Computed values

With r2SCAN+rVV10, we obtain for Ag2Mo2O7 (space group P-1) (+2% biaxial strain in the (100) plane) a V/N of 13.4 Å³/atom. When unstrained Ag2Mo2O7 (P-1) is measured, the volume is 13.36 Å³/atom (diffraction).